Simulation summary

Calculations on Cd$_2$Mg$_2$Se$_3$Te (Cm, No. 8) with PET-OMat-S (machine-learned potential) (remark: without LO-TO splitting) yield a highest zone-center phonon frequency of 278 cm⁻¹.
With MACE-MPA-0 (machine-learned potential), we obtain for Hg$_4$InSr$_2$Tl (R-3m, No. 166) (remark: without LO-TO splitting) a highest zone-center phonon frequency of 101 cm⁻¹.
With MACE-MPA-0 (machine-learned potential), we obtain for IrLiZn$_2$ (Fm-3m, No. 225) (remark: without LO-TO splitting) a highest zone-center phonon frequency of 343 cm⁻¹.
Experiment gives unstrained SiC (3C (zinc blende), F-43m) a highest zone-centre phonon of 797.5 cm⁻¹ (292 K, FTIR reflectance). With LDA, we obtain for zincblende silicon carbide (-2.4% uniaxial strain along [001]) (remark: without LO-TO splitting) a highest zone-center phonon frequency of 810 cm⁻¹.
Calculations on As$_2$CaSi$_2$Zr (Imm2, No. 44) with PET-OMat-S (machine-learned potential) (remark: without LO-TO splitting) yield a highest zone-center phonon frequency of 325 cm⁻¹.
Calculations on barium monosilicide (Cmcm, No. 63) with PET-OMat-S (machine-learned potential) (remark: without LO-TO splitting) yield a highest zone-center phonon frequency of 334 cm⁻¹.
Calculations on a free-standing 2D crystal of NbReS$_4$ with PBE (remark: without LO-TO splitting) yield a highest zone-center phonon frequency of 441 cm⁻¹.
Calculations on 2H-tungsten ditelluride (+1.5% uniaxial strain along [1-100], other dimensions held) with rVV10 (remark: without LO-TO splitting) yield a highest zone-center phonon frequency of 229 cm⁻¹.
When unstrained CuInO2 (3-layer polytype, R-3m) is measured, the highest zone-centre phonon is 678 cm⁻¹ (powder, Raman). With r2SCAN+D3(BJ), we obtain for 2H delafossite copper indium oxide (+3.6% biaxial strain in the (0001) plane, other dimensions held) (remark: without LO-TO splitting) a highest zone-center phonon frequency of 680 cm⁻¹.
With PBE, we obtain for AlAsGaN (P3m1, No. 156) (on the lattice of GaAlNP) (remark: doubtful: differences from other cells or methods may come from unequal k-meshes, smearings or other settings; without LO-TO splitting) a highest zone-center phonon frequency of 696 cm⁻¹.
Calculations on VSnS4 (P-3m1) with PBE+D3(BJ) (remark: without LO-TO splitting) yield a highest zone-center phonon frequency of 378 cm⁻¹.
With PET-MAD-S 1.6 (machine-learned potential), we obtain for Ca$_3$F$_3$P (Pm-3m, No. 221) (remark: without LO-TO splitting) a highest zone-center phonon frequency of 410 cm⁻¹.
Calculations on Cd$_2$ClI$_3$ (R-3m, No. 166) with PET-OMAD-S+D3(BJ) (machine-learned potential) (remark: without LO-TO splitting) yield a highest zone-center phonon frequency of 182 cm⁻¹.
Calculations on Ge$_2$WZr (P-6m2, No. 187) with PET-OMat-S (machine-learned potential) (remark: without LO-TO splitting) yield a highest zone-center phonon frequency of 257 cm⁻¹.
Experimentally, unstrained NaNO2 (ferroelectric, Imm2) has a highest zone-centre phonon of 1320 cm⁻¹ (298 K, A1 internal mode nu1, only TO modes listed). Calculations on sodium nitrite (Imm2, No. 44) (-0.8% uniaxial strain along [001]) with MACE-MPA-0+D3(BJ) (machine-learned potential) (remark: without LO-TO splitting) yield a highest zone-center phonon frequency of 1329 cm⁻¹.
Calculations on CoSi$_2$TiV (I-4m2, No. 119) with PET-OMat-S (machine-learned potential) (remark: without LO-TO splitting) yield a highest zone-center phonon frequency of 572 cm⁻¹.